First-principles data

C₂NbSi (P3m1), -2% biaxial strain in the (0001) plane
functional: GGA-PBE
E(ε) − E(0): 13.25 meV atom⁻¹
⟨σ_∥⟩ (tension positive): -8.252 GPa

In2GaAlO6 (Cm), -2% uniaxial strain along [010]
functional: HSE06@PBE
computed bandgap: 3.0 eV

In2GaAs2Sb (P3m1)
functional: PET-OMAD-S (machine-learned potential)
average volume per atom: 28 Å³ per atom

AlGa₂N₄Y (R3m)
functional: HSE
computed bandgap: 1.9 eV

InN₂Y (R3m)
functional: BLYP
remark: doubtful
directionally averaged hole effective mass (harmonic mean): 0.807 m_0

Al₃La₃N₂O₆ (Cm)
functional: MACE-MPA-0 (machine-learned potential)
E_form: -2.7 eV atom⁻¹

InN₃Sc₂ (P3̄m1)
functional: SevenNet-0 (machine-learned potential)
average volume per atom: 12 Å³ per atom

HfNbO4 (I41/amd), +1.5% biaxial strain in the (100) plane, other dimensions held
functional: GGA-PBE
average nearest-neighbour interatomic distance: 2.198 Å
distance from hafnium to the closest atom in its first coordination shell: 2.209 Å
maximum first-shell bond length around hafnium: 2.213 Å

ordered W₀.₆Mo₀.₄ (C2/m)
functional: EAM (force field)
average volume per atom: 16 Å³ per atom

Si4Sn3Ge (P-43m)
functional: MACE-MPA-0 (machine-learned potential)
E_form: 0.1 eV atom⁻¹

NaCl-type CsI, -1.5% biaxial strain in the (001) plane
functional: GGA-PBE
computed smallest direct gap: 4.090 eV
expt.: unstrained CsI (Pm-3m): band gap = 6.4 eV

CrMnP₂S₆ (C2), +1.5% biaxial strain in the (001) plane, other dimensions held
functional: rev-vdW-DF2
maximum atom-resolved spin moment: 3.968 μ_B
E(ε) − E(0): 3.825 meV atom⁻¹
⟨σ_∥⟩ (tension positive): 2.284 GPa

B₂CoFe (Pmc2₁), +2.4% uniaxial strain along [001], other dimensions held
functional: GGA-PBE
net magnetic moment μ: 0.3 μB per atom

O₆RuSnSr₂ (I4/m), +0.8% biaxial strain in the (001) plane
functional: GGA-PBEsol
average volume per atom: 13 Å³ per atom

CoNi₃Si₄ (Pm)
functional: GGA-PBEsol
mean distance between the Si site and its first-shell neighbors: 2.366 Å

BrClLi₆O₂ (P4/mmm)
functional: GGA-PBEsol
bulk modulus: 54 GPa

TiMo2NbSi4 (Pmm2)
functional: SCAN
remark: doubtful: it includes the strain energy of another functional's geometry
E_form: -0.3 eV atom⁻¹

ordered Zr₀.₅Ti₀.₅Si₂ (F222), +1.6% biaxial strain in the (001) plane
functional: DFT-LDA
near-Fermi-level density of states (DOS, window half-width ≈ 0.2 eV): 0.354 states/eV per atom
⟨σ_∥⟩ (tension positive): 4.864 GPa

O₈Si₃Zr (P3), -0.8% uniaxial strain along [0001]
functional: r²SCAN
lattice constant a: 5.290 Å
c: 9.068 Å
crystal density: 2.293 g cm⁻³
average nearest-neighbour interatomic distance: 1.639 Å
distance from oxygen to the closest atom in its first coordination shell: 1.600 Å
maximum first-shell bond length around oxygen: 1.620 Å

CoCu (P3m1), -0.75% biaxial strain in the (0001) plane
functional: GGA-PBE
near-Fermi-level density of states (DOS, window half-width ≈ 0.2 eV): 0.693 states/eV per atom
spin polarization ratio near the Fermi energy: -52.03 %
maximum atom-resolved spin moment: 1.636 μ_B
E(ε) − E(0): 1.680 meV atom⁻¹
⟨σ_∥⟩ (tension positive): -2.967 GPa

BaCoOS (Cmcm), +2.25% uniaxial strain along [010], other dimensions held
functional: WC
computed bandgap: 0.0 eV
expt.: unstrained BaCoOS (Cmcm): band gap = 1.3 eV (single crystal, 295 K, optical conductivity from reflectance)

CaBi2V2O9 (Aea2)
functional: r²SCAN
net magnetic moment μ: 0.0 μB per atom

Cu₃Ir₃V₂ (P4̄m2), at 15 GPa
functional: GGA-PBEsol
average volume per atom: 12 Å³ per atom

Ge3SO6 (Cmcm)
functional: DFT-LDA
average volume per atom: 14 Å³ per atom